crystal & space group & case & method & remark & result & measured \\
\hline
ordered Sn0.5Ge0.5O2 & I4_1md, no. 109 & biaxial ε_∥ = +3%, (001) plane & DFT (PBEsol) & - & out-of-plane strain normal to (001) -1.669 % & - \\
Ir1 Ru1 & P-6m2, no. 187 & - & DFT (PBEsol) & - & average volume per atom 14 Å³/atom & - \\
ordered AlAs0.4Sb0.6 & I-4m2, no. 119 & biaxial ε_∥ = +1%, (001) plane & HSE06 hybrid DFT & - & calculated smallest valence-to-conduction band gap at the same k-point 1.458 eV & - \\
ordered Hf0.5Ti0.5Ni3 & P-6m2, no. 187 & - & MACE-MPA-0 (machine-learned potential) & - & formation energy per atom -0.5 eV/atom & - \\
NiAs-type BaO & P6_3/mmc, no. 194 & -1.6% uniaxial strain parallel to [1-100] & DFT (PBEsol) & - & mean transverse normal strain 0.534 % & - \\
Al2 Lu1 O6 Sc1 & I-42m, no. 121 & - & MACE-MPA-0+D3(BJ) (machine-learned potential) & without LO-TO splitting & maximum zone-center phonon frequency (no LO-TO splitting) 856 cm^-1 & - \\
F2 Hf1 Te1 & P4/mmm, no. 123 & - & PET-MAD-S 1.6 (machine-learned potential) & - & formation energy per atom -2.7 eV/atom & - \\
C2 Ta1 V1 & P4/mmm, no. 123 & - & DFT-LDA & - & DOS within ~0.2 eV of E_F 0.517 states/eV per atom; average electron speed at the Fermi level 5.090 10⁵ m/s & - \\
Sn2NBr & - & sheet & HSE06@PBE & - & valence band maximum below the vacuum level 5.7 eV & - \\
Al1 Co2 Mo1 & Cmmm, no. 65 & - & PET-OMat-S (machine-learned potential) & - & modulus of rigidity (Hill average) 61.56 GPa; E_Hill 167.5 GPa; Hill-averaged Poisson ratio 0.360; longitudinal sound speed in the polycrystalline material 5.947 km s⁻¹; speed of sound (shear waves, polycrystal) 2.778 km s⁻¹; elastic Debye temperature θ_D 400.9 K & - \\
ordered MgS0.5Te0.5 & P3m1, no. 156 & biaxial ε_∥ = -1%, (0001) plane & HSEsol & - & calculated smallest valence-to-conduction band gap at the same k-point 2.270 eV & - \\
LuDyFe4 & F-43m & - & PET-OMat-S (machine-learned potential) & - & average volume per atom 16 Å³/atom & - \\
Os1 Se2 & Pnnm, no. 58 & - & GW (G₀W₀@PBE) & - & calculated smallest valence-to-conduction band gap at the same k-point 0.569 eV & - \\
Ga1 Mg2 P4 V1 & I-4, no. 82 & biaxial ε_∥ = +1%, (100) plane & r2SCAN+D3(BJ)-ATM & - & total energy per atom referenced to zero strain 0.996 meV per atom; average in-plane stress (σ_xx + σ_yy)/2 (tensile > 0) 0.735 GPa & - \\
Ag2CuAl & I-4m2 & - & EAM (force field) & - & average volume per atom 16 Å³/atom & - \\
Fe2O3 & R-3c & +1.5% uniaxial strain along [1-100] & DFT (PBE) & - & average volume per atom 9 Å³/atom & unstrained Fe2O3 (R-3c): volume = 10.06 Å³/atom (diffraction) \\